Al2Ti in Cmmm, +1.5% uniaxial deformation along [001]; PET-OMat-S (machine-learned potential) (remark: without LO-TO splitting); highest-frequency Γ mode without LO–TO splitting: 341 cm^-1
PbSSeZn in R3m; GGA-PBEsol (remark: without LO-TO splitting); highest-frequency Γ mode without LO–TO splitting: 295 cm^-1
ordered Mg0.5Zn0.5Te in P3m1, +4.5% (11-20) biaxial strain, out-of-plane dimension fixed; GGA-PBEsol (remark: without LO-TO splitting); highest-frequency Γ mode without LO–TO splitting: 228 cm^-1
KLiN2Pb in P-4m2; PET-MAD-S 1.6 (machine-learned potential) (remark: without LO-TO splitting); highest-frequency Γ mode without LO–TO splitting: 474 cm^-1
GePtZr in F-43m; PET-MAD-S 1.6 (machine-learned potential) (remark: without LO-TO splitting); highest-frequency Γ mode without LO–TO splitting: 204 cm^-1
HfO2 in P42/nmc, +0.8% uniaxial strain along [100]; r²SCAN (remark: without LO-TO splitting); highest-frequency Γ mode without LO–TO splitting: 675 cm^-1 [experimental value: unstrained HfO2 (P21/c): highest zone-centre phonon 773 cm⁻¹ (Raman scattering)]
thallium thiogallate, free-standing 2D crystal; r²SCAN (remark: without LO-TO splitting); highest-frequency Γ mode without LO–TO splitting: 322 cm^-1
ordered Ti0.5Hf0.5C in P3m1; SevenNet-l3i5 (machine-learned potential) (remark: without LO-TO splitting); highest-frequency Γ mode without LO–TO splitting: 668 cm^-1
C5Ta3W2 in C2/m; PET-OMat-S (machine-learned potential) (remark: without LO-TO splitting); highest-frequency Γ mode without LO–TO splitting: 653 cm^-1
zinc blende aluminum monophosphide, -3% uniaxial deformation along [110]; GFN1-xTB (tight binding) (remark: without LO-TO splitting); highest-frequency Γ mode without LO–TO splitting: 386 cm^-1 [experimental value: unstrained AlP (F-43m): zone-centre TO phonon 13.2 THz]
RhPtAl2 in P4/mmm, -0.75% biaxial strain in the (001) plane; GGA-PBEsol (remark: without LO-TO splitting); highest-frequency Γ mode without LO–TO splitting: 391 cm^-1
AlAs2B in R3m, keeping the GaBAs2 lattice; SevenNet-l3i5 (machine-learned potential) (remark: without LO-TO splitting); highest-frequency Γ mode without LO–TO splitting: 592 cm^-1
BCoFe in Cm; PET-OMat-S (machine-learned potential) (remark: without LO-TO splitting); highest-frequency Γ mode without LO–TO splitting: 547 cm^-1
I6KPtRb in F-43m; GGA-PBEsol (remark: without LO-TO splitting); highest-frequency Γ mode without LO–TO splitting: 185 cm^-1
ordered Si0.375Ge0.625 in Pmm2, (100)-plane biaxial strain: -0.75%; GFN1-xTB (tight binding) (remark: without LO-TO splitting); highest-frequency Γ mode without LO–TO splitting: 415 cm^-1
trigonal tellurium in P3121, under uniaxial strain of +2.4% in the [1-100] direction, other dimensions fixed; GGA-PBEsol (remark: without LO-TO splitting); highest-frequency Γ mode without LO–TO splitting: 127 cm^-1 [experimental value: unstrained Te (crystalline tellurium, P3121): highest zone-centre phonon 142 cm⁻¹ (Raman scattering)]